YPS4 (I-4) by GW (G0W0@LDA) → computed smallest direct gap 3.327 eV
ordered Si0.5Ge0.5 (Cm), uniaxially strained by +0.8% along [010] by GFN1-xTB (tight binding) → computed smallest direct gap 0.710 eV
CdHgSeTe (P3m1), uniaxially strained by -1.5% along [0001] by r2SCAN meta-GGA (remark: doubtful: the gap is so narrow that the bands may be crossed or inverted) → computed smallest direct gap 0.078 eV
Rh2O3(II)-type indium sesquioxide by r²SCAN+rVV10 → computed smallest direct gap 1.599 eV; vs lab value: In2O3 (cubic bixbyite, Ia-3): optical gap = 3.75 eV
α-cristobalite silicon(IV) oxide (P4_12_12) by GW (G0W0@PBE) → computed smallest direct gap 8.707 eV; vs lab value: SiO2 (P42/mnm): optical gap = 8.75 eV (single crystal, 290 K, optical absorption threshold)
CdCl2-type nickel(IV) oxide, initial symmetry C2/m by r²SCAN+rVV10 → computed smallest direct gap 1.414 eV
AgLi2N (P4/mmm) by MS2 → computed smallest direct gap 0.960 eV
GaAlN2O8 (C2), +1.6% biaxial strain in (001), no Poisson relaxation by HSE06@PBE → computed smallest direct gap 6.162 eV
Ga2SbAsSe3Te3, ultrathin sheet by r2SCAN meta-GGA → computed smallest direct gap 0.906 eV
ordered AlSb0.25P0.75 (P-43m) by GW (G0W0@PBE) → computed smallest direct gap 1.164 eV
Ba3ZrSn2O9 (P4/mmm) by PBE0@PBE → computed smallest direct gap 3.820 eV
HfSSe (P2/m) by PBE+D3(BJ) → computed smallest direct gap 0.635 eV